Rb2CoCl4 (Pnma) | PBEsol+DMFT at 600 K, paramagnetic | largest instantaneous local magnetic moment along one axis from DMFT 2.88 Bohr magnetons | largest screened local moment along one axis from paramagnetic DMFT 2.9 Bohr magnetons | paramagnetic DFT+DMFT gap 4.0 eV
CsAg₂PS₄ (C2) | DFT-HSE06 | calculated energy gap 2.7 eV
CaAuSb (calcium gold antimonide) (F4̄3m) | DFT-HSE06 | V/N 26 Å³/atom; vs experiment: CaAuSb (P63/mmc): volume 23.85 Å³/atom (diffraction)
Mn2Zn4As2Te3 (I-4m2), double counting: following, kelvin: 600 | PBEsol+DMFT at 600 K, paramagnetic | paramagnetic DMFT band gap 0.5 eV | largest screened local moment along one axis from paramagnetic DMFT 4.6 Bohr magnetons | largest instantaneous local magnetic moment along one axis from DMFT 4.66 Bohr magnetons
Cs₂GaH₄I (I4̄2m) | DFT-r2SCAN | V/N 27 Å³/atom
MnF2 (Pbcn) | DFT-HSE06 | calculated lowest direct bandgap 5.03 eV; vs experiment: MnF2 (rutile, P42/mnm): band gap 9.0 eV
LiAlO2 (I41/amd) | DFT-HSE06 | calculated energy gap 8.2 eV
RbOsF₆ (rubidium osmium fluoride) (R3̄) | DFT-r2SCAN | crystal density 5.10 g/cm^3 | energy relative to the most stable decomposition products -166 meV atom⁻¹ | cohesive energy 4.19 eV per atom
ZrTiTaB₆ (zirconium titanium tantalum boride) (P6̄m2) | DFT-r2SCAN | shear modulus 237 GPa | modulus of elasticity in tension 551 GPa
RbRhPb3 (P63/mmc) | r²SCAN+rVV10 | shear modulus 22 GPa | modulus of elasticity in tension 54 GPa
Li2AuF5 (C2/c) | DFT-r2SCAN | r2SCAN high-frequency relative permittivity 2.22
zinc-blende BeTe | AFQMC on cohesion (against r²SCAN+rVV10) | auxiliary-field quantum Monte Carlo correction to the cohesive energy -0.17 eV per atom